Ti2WMoAl12 (P4/mmm, #123) by EAM (force field) (remark: doubtful: it relaxed to a cell whose proportions differ from the given one's by over 8%) → volume per atom 16.9 A^3/atom
W6CdPbSe6 (P-6, #174) by LAK (remark: doubtful: it includes the strain energy of another functional's geometry) → E_form -0.21 eV per atom
HfSi2 (I4/mmm) by PBE → calculated band gap 0.00 eV [observed: HfSi2 (Cmcm): band gap = 0 eV (metallic, no gap)]
WSSe (P-6m2, #187), +0.8% equibiaxial strain in (0001) by PBE+D3(BJ) → strain energy per atom 1.788 meV per atom, average in-plane normal stress (+ tensile, − compressive) 2.083 GPa
stannite Cu2HgSiTe4 by r2SCAN → a-axis length 6.152 Å, unit-cell parameter c 11.84 Å, ρ 6.418 g/cm³, average nearest-neighbor distance 2.596 Å, minimum first-shell distance around Cu 2.572 Å, largest Cu–ligand distance in the first coordination shell 2.572 Å [observed: a = 6.092, c = 11.831 Å (tetragonal), density = 6.5416 g/cm³ (tetragonal, calculated from X-ray cell)]
KC (I41/acd) by LDA → elastic constant C33 44.17 GPa, elastic constant C44 7.96 GPa, ν (Hill average) 0.337, polycrystalline longitudinal sound velocity 4.712 km/s, polycrystalline shear wave velocity 2.337 km/s, Debye temperature from elastic constants 269.9 K
SnGeSe2 (Pmn21) by rev-vdW-DF2 (remark: doubtful) → m_e* 0.22 m₀
TaAs (P-6m2) by optB88-vdW → volume per atom 17.8 A^3/atom
InGa3Al2P6 (Cm, #8) by r2SCAN → directional harmonic mean hole mass ⟨1/m_h*⟩⁻¹ 0.350 m₀
β-Si3N4 (P63/m, #176) by r2SCAN+D4 → lowest zone-centre optic mode frequency (negative when imaginary) 184.2 cm⁻¹, direction-averaged optical dielectric constant 3.997 [observed: electronic permittivity = 4]
HfN (P63/mmc), +3.6% uniaxial strain along [0001] by PBE → lowest zone-centre optic mode frequency (negative when imaginary) 112.0 cm⁻¹
Ba3Pb3Nb4S16 (C2/m) by PBEsol → E_form -1.03 eV per atom